Calculated properties

compound  space group  case  experiment  theory  result
In2GaSb3  P3m1, trigonal  -3% uniaxial strain along [0001]  -  DFT (LDA)  electronic DOS in a window of about ±0.2 eV centered on the Fermi energy 0.044 states/eV per atom
Co2Si (dicobalt silicide)  P63/mmc, hexagonal  at 6 GPa  -  DFT (LDA)  electronic DOS in a window of about ±0.2 eV centered on the Fermi energy 0.863 states/eV per atom
AuGaSSe  -  sheet, on the lattice of InGaSSe  -  r2SCAN+D3(BJ)  electronic DOS in a window of about ±0.2 eV centered on the Fermi energy 0.565 states/eV per atom
ZrSnSe4  -  sheet, +1.2% biaxial strain in its plane  -  RPBE  electronic DOS in a window of about ±0.2 eV centered on the Fermi energy 0.196 states/eV per atom
WTiV2Si4  Pmm2, orthorhombic  -0.75% biaxial strain in the (100) plane  -  WC  electronic DOS in a window of about ±0.2 eV centered on the Fermi energy 0.471 states/eV per atom
CaCdSn2  P4/mmm, tetragonal  -1.2% biaxial strain in the (001) plane  -  revTPSS  electronic DOS in a window of about ±0.2 eV centered on the Fermi energy 0.399 states/eV per atom; E(ε) − E(0) 2.585 meV atom⁻¹; average in-plane stress (tensile positive) -1.052 GPa
HfMoS5  I4mm, tetragonal  -  -  r2SCAN+rVV10  electronic DOS in a window of about ±0.2 eV centered on the Fermi energy 0.500 states/eV per atom
hcp cobalt metal  P63/mmc, hexagonal  +1% uniaxial strain along [0001]  unstrained Co (P63/mmc): ordered moment 1.71 μB (powder, for Co)  DFT-PBEsol  electronic DOS in a window of about ±0.2 eV centered on the Fermi energy 0.861 states/eV per atom; mean Fermi speed 3.750 10⁵ m/s; electron spin polarization in an energy window around EF -62.84 %; maximum site-projected spin moment 1.582 μ_B; E(ε) − E(0) 1.260 meV atom⁻¹; uniaxial normal stress (compression negative) 3.945 GPa
Si7C  P-43m, cubic  -1.6% biaxial strain in the (111) plane  -  GFN1-xTB (tight binding)  electronic DOS in a window of about ±0.2 eV centered on the Fermi energy 0.151 states/eV per atom; E(ε) − E(0) 6.833 meV atom⁻¹; average in-plane stress (tensile positive) -3.597 GPa
MoReSe4  P-6m2, hexagonal  at 1.5 GPa  -  LDA (VWN)  electronic DOS in a window of about ±0.2 eV centered on the Fermi energy 0.568 states/eV per atom
Au2AgGe  P-6m2, hexagonal  -  -  WC  electronic DOS in a window of about ±0.2 eV centered on the Fermi energy 0.444 states/eV per atom; mean Fermi speed 8.221 10⁵ m/s
In2Ag3Bi2  C2/m, monoclinic  -  -  DFT-PBE  electronic DOS in a window of about ±0.2 eV centered on the Fermi energy 0.395 states/eV per atom